| Formula | Space group | Case | Method | Remark | Total (electronic + ionic) dielectric constant | measured |
|---|---|---|---|---|---|---|
| K₄AuHCl₂ | P2/m | - | r2SCAN+D3(BJ)-ATM | - | 7 | - |
| Mg₄GeSiO₈ | P3m1 | - | DFT (PBEsol) | - | 8 | - |
| BeTe | P4₂/mnm | - | DFT (PBEsol) | - | 8 | - |
| NaLiZnSnSe₄ | Pc | - | DFT (PBEsol) | - | 9 | - |
| CdZn₄S₂Te₃ | Cm | - | DFT (PBEsol) | doubtful | 11 | - |
| LaLuTa₂O₈ | C2 | - | r2SCAN+D3(BJ) | - | 21 | - |
| Zn₅Se₃STe | Cm | +2% biaxial strain in the (001) plane, other dimensions held | r2SCAN meta-GGA | - | 10 | - |
| CdMg₃S₃Se | Pmm2 | - | r2SCAN+D3(BJ) | - | 7 | - |
| half-Heusler TiIrSb | F-43m | - | DFT (PBEsol) | - | 26 | - |
| wurtzite MgO | P63mc | - | r2SCAN meta-GGA | - | 6 | MgO (phase not stated): static permittivity 10 (77 K, at 10 GHz) |
| Li₄AgCl₅ | R3̄m | - | DFT (PBEsol) | - | 13 | - |
| CsPbBr₃ | I4/mcm | -0.8% biaxial strain in the (110) plane | r2SCAN meta-GGA | - | 19 | unstrained CsPbBr3 (Pnma): static permittivity 20.5 (MHz dielectric measurement) |